Computed values

ZnSiO3 (zinc metasilicate) (space group Pnma, #62) / HSE06 / E_f: -2.14 eV atom⁻¹ [lab value: ZnSiO3 (phase not stated): formation enthalpy -306.95 kcal/mol (298 K)]
ZrNbRu2 (space group Fm-3m) / r²SCAN / E_f: -0.47 eV atom⁻¹
ordered In0.875Ga0.125Te0.5Se0.5 (space group Pm, #6) / HSE06+D3(BJ) / E_f: -0.46 eV atom⁻¹
InPd8 (space group I4/mmm, #139) / LDA (remark: doubtful: it includes the strain energy of another functional's geometry) / E_f: -0.19 eV atom⁻¹
BiSnAuNi (space group P3m1, #156) / PBEsol / E_f: -0.15 eV atom⁻¹
Ga6NiLa2 (space group Fm-3m, #225) / PBEsol / E_f: -0.61 eV atom⁻¹
ordered Mg0.4Cd0.6S0.6Se0.4 (space group Imm2, #44) / MACE-MPA-0 (machine-learned potential) / E_f: -0.93 eV atom⁻¹
Sn2Sr3O7 (space group Cmcm, #63) / r²SCAN-L (remark: doubtful: it includes the strain energy of another functional's geometry) / E_f: -2.51 eV atom⁻¹
PtTaSe3Te (space group Cm, #8) / PET-OMat-S (machine-learned potential) (remark: doubtful: it includes the strain energy of another functional's geometry) / E_f: -0.47 eV atom⁻¹
Ti3Re8Al (space group P3m1) / PBEsol / E_f: -0.12 eV atom⁻¹
Ti3PN (space group Cmcm) / r²SCAN / E_f: -1.56 eV atom⁻¹
Nb3PS6 (space group P2_1/m, #11) / r²SCAN / E_f: -0.86 eV atom⁻¹
BeP2 (space group C2/c) / MACE-MPA-0 (machine-learned potential) / E_f: -0.34 eV atom⁻¹
MnP-type zirconium monotelluride / optB86b-vdW / E_f: -0.92 eV atom⁻¹
PbTe2 (space group Pnnm, #58) / rev-vdW-DF2 / E_f: -0.17 eV atom⁻¹
CuPt5Co4 (space group P4/mmm, #123) / LDA (remark: doubtful: it includes the strain energy of another functional's geometry) / E_f: -0.04 eV atom⁻¹
Eu2Ir3Pt (space group R-3m) / mBEEF (remark: doubtful: it includes the strain energy of another functional's geometry) / E_f: -0.63 eV atom⁻¹
Na2CrO4 (sodium chromate) (space group I-42m, #121) / optPBE-vdW (remark: doubtful: it includes the strain energy of another functional's geometry) / E_f: -2.09 eV atom⁻¹ [lab value: Na2CrO4 (Cmcm): formation enthalpy -1342.2 kJ/mol (298 K)]
InSc2N3 (space group P4/nmm, #129) / HSE06 / E_f: -1.32 eV atom⁻¹
NaCa3Ta4N8 (space group R-3m) / r²SCAN / E_f: -1.38 eV atom⁻¹
SrMg6Al2 (space group P4/mmm) / HSE06 / E_f: -0.09 eV atom⁻¹
coesite (silica) (space group C2/c, #15) / HSE06 (remark: doubtful: it includes the strain energy of another functional's geometry) / E_f: -2.94 eV atom⁻¹ [lab value: formation enthalpy -906 kJ/mol (coesite)]
ordered Zr4Zn1.5Cd0.5O (space group P1, #1) / r²SCAN+D3(BJ)-ATM (remark: doubtful: it includes the strain energy of another functional's geometry) / E_f: -0.99 eV atom⁻¹
GaVO2 (space group R-3m, #166) / r²SCAN+rVV10 / E_f: -1.93 eV atom⁻¹
β-sodium disulfide / LDA / E_f: -1.02 eV atom⁻¹ [lab value: formation enthalpy -398 kJ/mol for Na2S2, or -1.03 eV/atom (powder, 298.15 K, experimental value quoted from the National Bureau of Standards tables)]
Cu2GeS2Te (space group Imm2, #44) / PBEsol / E_f: -0.25 eV atom⁻¹
SrAu5Ga (space group I-4m2) / LDA (remark: doubtful: it includes the strain energy of another functional's geometry) / E_f: -0.41 eV atom⁻¹
Ti3Ru2 (space group P4/mmm) / r²SCAN+rVV10 / E_f: -0.67 eV atom⁻¹
Cu2Mg2Ca (space group Cmc2_1, #36) / PBEsol / E_f: -0.07 eV atom⁻¹
Hf3Pd5 (space group P4/mmm) / r²SCAN+D3(BJ)-ATM (remark: doubtful: it includes the strain energy of another functional's geometry) / E_f: -0.80 eV atom⁻¹
SrPb3Sb2O (space group Imm2) / TM / E_f: -0.65 eV atom⁻¹
Ca2SrTe3 (space group P-3m1, #164) / PBEsol / E_f: -1.68 eV atom⁻¹